Computed values

According to r2SCAN+D3(BJ)-ATM, HfZrGeTiO8 [I-4] has an atomic volume of 10 Å³ per atom.
According to MACE-MPA-0 (machine-learned potential), Sn₃SiGe₈ [P31m] has an atomic volume of 26 Å³ per atom.
Experiment gives ThP (Fm-3m) a volume of 24.69 Å³/atom (diffraction). At the PET-MAD-S 1.6 (machine-learned potential) level, ThP [Pm-3m] shows an atomic volume of 23 Å³ per atom.
At the MACE-MPA-0 (machine-learned potential) level, Sc2InGaN4 [P4/mmm] shows an atomic volume of 12 Å³ per atom.